DFT results

Task: estimate the DFT-r2SCAN result for HfTa2NbO8 in Imm2.
Answer: mean atomic volume 12 Å^3/atom

Task: estimate the vdW-DF-C09 result for AgIn in Imma.
Answer: mean atomic volume 21 Å^3/atom

Task: estimate the DFT-PBE result for calcium carbonate (CaCO₃) in Ama2 (P = 2.5 GPa).
Answer: mean atomic volume 12 Å^3/atom
In experiments on CaCO3 (Ama2) at ambient pressure, the volume is 12.22 Å³/atom (diffraction).

Q: What does DFT (LDA) give for InB₂N₂P in P3m1?
A: The mean atomic volume is 11 Å^3/atom.